First-principles data

| Crystal | Space group | System | Method | Result | measured |
|---|---|---|---|---|---|
| K2NaAg3C6N6 | P-31m | - | PBEsol | a-axis length 6.850 Å; unit-cell parameter c 8.656 Å | a = 7.051, c = 8.577 Å (diffraction) |
| AlSCl | C2/m | phosphorus atom occupying a sulfur lattice site (P_S), substituted fraction x = 1/12 | r²SCAN+D3(BJ) | a-axis length 13.64 Å; unit cell dimension b 3.670 Å; unit-cell parameter c 6.439 Å; average distance from the dopant site to its 3 nearest neighbors 2.331 Å; relative change in mean atomic volume 0.133 % | - |